Calculated properties

Calculations on Vac_{In}⁰ in ordered CuIn₀.₅Ga₀.₅S₂ in I4̄, tetragonal (32-atom cell, from the pure elements) with DFT (PBE) yield an E_f of 2.58 eV.
With optB88-vdW, we obtain for the orthorhombic cadmium stannate(010) surface (5.1 Å film) a surface formation energy of 1.18 J m⁻².
With LAK, we obtain for TlInTe5 in I-4 a computed largest energy gap near the Fermi level of 0.513 eV and a computed energy gap between occupied and unoccupied states of 0.513 eV.
With vdW-DF-C09, we obtain for the (100) surface of Al3P2As in I-4m2 (3.9 Å film) an electron affinity (EA) of 3.65 eV.
Calculations on the zinc-blende cadmium selenide(110) surface (13.1 Å film) with PET-OMat-S (machine-learned potential) yield a surface formation energy of 0.26 J m⁻².
With rev-vdW-DF2, we obtain for a two-dimensional crystal of ordered MoSe₀.₅Te₁.₅ in P2₁/m, monoclinic (1 layer) a cleavage energy of 0.34 J m⁻².
Calculations on PtPdZn₂ in Pmmm, orthorhombic with DFT (PBEsol) yield a cell volume per atom of 13.9 A^3/atom.
With PBE0@PBE, we obtain for the ordered Mg₀.₅Zn₀.₅O(101̄0) surface in R3̄m, rhombohedral (4.3 Å film) a computed E_gap of 3.29 eV. In experiments on Mg0.5Zn0.5O (alloy), the band gap is 4.5 eV (film, metastable solid solution).
With r2SCAN meta-GGA, we obtain for the RuPdGeSi(100) surface in P2₁, monoclinic (4.8 Å film) (remark: doubtful: the cells may differ in a second way, such as a distortion that only some of them made, so their differences needn't come from the stated change) a WF of 4.49 eV.
Calculations on Te_{Cl} in β-cesium chloride (1 in 16) with PW91 (remark: doubtful: it includes the strain energy of another functional's geometry) yield an energy of substitution of 3.58 eV.
With SevenNet-0 (machine-learned potential), we obtain for I_{S} in a sheet of germanium monosulfide (1 in 16) an energy of substitution of 0.15 eV.
With PBE+D3(BJ), we obtain for Pᵢ⁰ in AlPS₂Se₂ in P4̄, tetragonal (24-atom cell) (remark: doubtful) a net spin magnetic moment per cell of 0.077 Bohr magnetons and a largest on-site spin moment of 0.011 Bohr magnetons.
With r2SCAN meta-GGA, we obtain for Zr_{Ca} in CaB₃C₃ in R3m, rhombohedral (1 in 4) an energy of substitution of -0.57 eV.
With PBEsol+D3, we obtain for the (0001) surface of α-quartz GeO2 in P3121 (9.4 Å film) a surface formation energy of 1.25 J m⁻².
With r²SCAN+D3(BJ), we obtain for Si substituting for P (site 2 of 4) in B2Al3P4As in R3m (1 in 16) an energy of substitution of 0.97 eV.
With HSE06@PBE, we obtain for Li₃AlGa₂S₆ in C2, monoclinic a computed E_gap of 2.59 eV.
Calculations on Bi_{Ge} in A15 niobium-germanium in Pm3̄n, cubic (12.5% Bi) with r2SCAN meta-GGA yield a unit-cell edge length a of 5.173 Å, an average of the 12 shortest interatomic distances from the doping site of 2.978 Å and a volume change per atom of 1.651 %.
Calculations on a (110) surface slab of YSc₂N₃ (about 9 Å thick ({100} on the underlying cubic axes), with Al for the outermost Y) with DFT (PBEsol) yield an ionization potential (IP) of 4.07 eV.
With DFT (PBEsol), we obtain for the (111) surface of purple plague (Al₂Au) (13.9 Å film) a WF of 4.33 eV.
With vdW-DF-cx, we obtain for Ti₂HfCN₂ in I4/mmm, tetragonal a DOS within ~0.4 eV of EF of 0.364 states/eV per atom.
Calculations on ordered Hf₀.₅Zr₀.₅ in C2/m, monoclinic with revTPSS yield a DOS within ~0.4 eV of EF of 0.998 states/eV per atom.
Calculations on Ge_{P} (site 3 of 3) in ordered Ta₀.₂₅Nb₀.₇₅As₀.₂₅P₀.₇₅ in Cm, monoclinic (1 in 9) with DFT-LDA yield a DOS within ~0.4 eV of EF of 0.316 states/eV per atom.
With DFT-LDA, we obtain for the rock-salt strontium selenide(110) surface in Fm3̄m, cubic (15.4 Å film) an electron affinity (EA) of 2.67 eV. Experiment gives SrSe (Fm-3m) an electron affinity of 1.77 eV (temperature dependence of conductivity and thermionic emission).
Calculations on zinc antimonate in P4₂/mnm, tetragonal with DFT (PBEsol) yield a unit-cell edge length a of 4.695 Å and a unit-cell parameter c of 9.341 Å. Experiment gives ZnSb2O6 (P42/mnm) a = 4.66, c = 9.24 Å (tetragonal).
Calculations on Ge_{Mg}⁰ in antifluorite magnesium germanide (24-atom cell) with DFT (PBEsol) yield an average outward movement of the atoms coordinating the defect site of 0.003 Å and a largest displacement magnitude among host-lattice atoms of 0.012 Å.
Calculations on the ordered PbS₀.₅Se₀.₅(112̄0) surface in R3̄m, rhombohedral (4.3 Å film) with DFT (PBE) yield an ionization potential (IP) of 4.83 eV.
With DFT (PBE), we obtain for the hcp hafnium(112̄0) surface in P6₃/mmc, hexagonal (8.0 Å film) a WF of 3.16 eV. Experimentally, Hf (P63/mmc) has a work function of 3.53 eV (thermal work function, thermionic).
Calculations on MgZnHF3 in Cmcm with DFT (PBEsol) yield an effective mass of electrons of 0.92 m₀.
With rev-vdW-DF2, we obtain for a sheet of BN in Fmm2 (1 layer) an ionization potential (IP) of 5.97 eV.
With optB88-vdW, we obtain for Vac_{Pt}⁰ (site 2 of 5) in ordered PtS₀.₈Se₁.₂ in P1, triclinic (30-atom cell) a DOS within ~0.4 eV of EF of 0.328 states/eV per atom.
Calculations on Vac_{Si}⁰ in low cristobalite (silica) (24-atom cell) with revPBE+D3(BJ) yield a computed largest energy gap near the Fermi level of 3.913 eV and a computed energy gap between occupied and unoccupied states of 0.991 eV. Measurements on undoped SiO2 (α-quartz, P3121) find a band gap of 8.9 eV.
Calculations on Vac_{Sn}⁰ in rutile tin dioxide in P4₂/mnm, tetragonal (under +3% of biaxial strain in the (001) plane, 24-atom cell) with DFT (PBE) yield a net spin magnetic moment per cell of 3.997 Bohr magnetons and a largest on-site spin moment of 0.362 Bohr magnetons.